{"formula": "Sr2AgAl", "sg": "P21/m", "case": "(010) surface, 7.0 Å film", "xc": "DFT-r2SCAN", "work function Φ [eV]": 2.83}
{"formula": "In2Li3(10-11)", "sg": "R-3m", "case": "film thickness 11.7 Å", "xc": "DFT-r2SCAN", "work function Φ [eV]": 3.41}
{"formula": "Pd3CaSi2", "sg": "Imm2", "case": "arsenic replacing silicon (site 2 of 2), substitution level 1/12", "xc": "DFT-r2SCAN", "substitutional energy [eV]": 0.49}
{"formula": "AgAsO2", "sg": "C2", "xc": "MACE-MPA-0 (machine-learned potential)", "incompressibility [GPa]": 18}
{"formula": "Zn4MgSe4Te", "sg": "Cm", "xc": "PET-OMAD-S (machine-learned potential)", "remark": "without LO-TO splitting", "maximum zone-center phonon frequency (no LO-TO splitting) [cm-1]": 285}
{"formula": "Zn2Ag5Mg5", "sg": "C2/m", "xc": "optB88-vdW", "density of electronic states g(E) within roughly 0.4 eV on either side of the Fermi level [states/eV per atom]": 0.284}
{"formula": "alpha-cristobalite GeO2", "sg": "P41212", "case": "(100) surface, 10.0 Å film", "xc": "DFT-PBEsol", "γ_surf [J/m²]": 0.47}
{"formula": "ordered RhGa0.25Al0.75", "sg": "P4/mmm", "case": "gold replacing rhodium, substitution level 1/16", "xc": "DFT-PBEsol", "density of electronic states g(E) within roughly 0.4 eV on either side of the Fermi level [states/eV per atom]": 0.450}
{"formula": "SnZn3CdO6", "sg": "R3m", "case": "neutral vacancy on the oxygen sublattice (next to 4 Zn), pure-element reservoirs, 33-atom supercell", "xc": "DFT-HSE06", "remark": "doubtful: it includes the strain energy of another functional's geometry", "formation energy E_f [eV]": 2.83}
{"formula": "Ga2AlZn3Hf", "sg": "C2/m", "xc": "DFT-r2SCAN", "mean bond length at the Ga site for 10-fold coordination [Å]": 2.793, "mean bond length at the Al site for 10-fold coordination [Å]": 2.791}
{"formula": "ordered InP0.375As0.625", "sg": "Cm", "case": "mercury replacing indium (site 6 of 6), substitution level 1/16", "xc": "DFT-r2SCAN", "unit cell dimension a [Å]": 14.83, "lattice parameter b [Å]": 8.467, "c [Å]": 7.407, "mean dopant–neighbour distance over the 4 closest atoms [Å]": 2.608, "relative variation of the volume per atom [%]": -0.195}
{"formula": "AuTi", "sg": "P4/mmm", "xc": "DFT-r2SCAN", "density of electronic states g(E) within roughly 0.4 eV on either side of the Fermi level [states/eV per atom]": 1.179}
{"formula": "Al3V5(100)", "sg": "I4/mmm", "case": "film thickness 5.5 Å", "xc": "r²SCAN+D3(BJ)-ATM", "calculated band gap [eV]": 0.00}
{"formula": "ZnIr2Zr(110)", "sg": "Fm-3m", "case": "film thickness 8.9 Å", "xc": "DFT-HSE06", "remark": "doubtful: it includes the strain energy of another functional's geometry", "γ_surf [J/m²]": 2.27}
{"formula": "GaAl3P2Sb2", "sg": "Cm", "xc": "DFT-PBEsol", "atomic volume [Å3/atom]": 24.4}
{"formula": "ScGeSe3", "sg": "Cmc2_1", "xc": "r²SCAN+rVV10", "density of electronic states g(E) within roughly 0.2 eV on either side of the Fermi level [states/eV per atom]": 0.233}
{"formula": "Mn6CN2", "sg": "P-31m", "case": "neutral interstitial hydrogen, pure-element reservoirs, 27-atom supercell", "xc": "WC", "remark": "doubtful: it includes the strain energy of another functional's geometry", "formation energy E_f [eV]": -0.16}
{"formula": "Rh3Ir3Sc2B4", "sg": "P2/m", "case": "iron replacing iridium (site 1 of 2), substitution level 1/6", "xc": "DFT-PBEsol", "density of electronic states g(E) within roughly 0.4 eV on either side of the Fermi level [states/eV per atom]": 0.423}
{"formula": "Rh3YP(100)", "sg": "I4mm", "case": "film thickness 5.9 Å", "xc": "DFT-PBEsol", "density of electronic states g(E) within roughly 0.2 eV on either side of the Fermi level [states/eV per atom]": 0.649}
{"formula": "Hf4ZrS2Se8", "sg": "P3m1", "case": "neutral Se vacancy (site 5 of 8), 45-atom cell, from the pure elements", "xc": "r²SCAN+D3(BJ)", "formation energy E_f [eV]": 3.58}
{"formula": "hafnium disulfide", "sg": "C2/m", "experiment": "HfS2 (1T, CdI2-type, P-3m1): band gap 1.99 eV (300 K, optical absorption)", "xc": "r²SCAN+D3(BJ)", "calculated band gap [eV]": 1.31}
{"formula": "Zn4SSe3", "sg": "Cm", "xc": "DFT-HSE06", "calculated largest eigenvalue gap in the neighborhood of the Fermi level [eV]": 2.458, "calculated HOMO-LUMO energy gap ΔEHL [eV]": 2.458}
{"formula": "AlFe2Ta", "sg": "P4/mmm", "xc": "DFT-r2SCAN", "unit cell dimension a [Å]": 4.118, "c [Å]": 2.990}
{"formula": "Nb2ZrN", "sg": "P4/nmm", "xc": "SG4", "density of electronic states g(E) within roughly 0.4 eV on either side of the Fermi level [states/eV per atom]": 0.766}
{"formula": "nickel(II) telluride", "sg": "R3m", "case": "2D sheet, number of layers: 1", "xc": "r²SCAN+D3(BJ)", "density of electronic states g(E) within roughly 0.2 eV on either side of the Fermi level [states/eV per atom]": 0.815}
{"formula": "Co2ZrP2", "sg": "P-3m1", "xc": "DFT-r2SCAN", "atomic volume [Å3/atom]": 13.9}
{"formula": "rhombohedral graphite (carbon)", "sg": "R-3m", "case": "phosphorus on a lattice site, substitution level 1/50", "xc": "r²SCAN+rVV10", "unit cell dimension a [Å]": 2.471, "c [Å]": 10.30}
{"formula": "AgSnBi", "sg": "I4mm", "xc": "OFR2", "remark": "doubtful: it includes the strain energy of another functional's geometry", "ΔEf [eV/atom]": 0.13}
{"formula": "Cu3Ni(11-20)", "sg": "P-6m2", "case": "film thickness 6.2 Å", "xc": "DFT (LDA)", "net magnetization [Bohr magnetons per atom]": 0.04}
{"formula": "CsCl-type AlPd", "xc": "DFT-HSE06", "calculated band gap [eV]": 0.00}
{"formula": "In4Au4Ag5Ni3", "sg": "P-43m", "xc": "TPSS", "calculated band gap [eV]": 0.00}
{"formula": "3R-CuScO2", "case": "rhodium replacing scandium, substitution level 1/7", "xc": "DFT-HSE06", "substitutional energy [eV]": 7.08}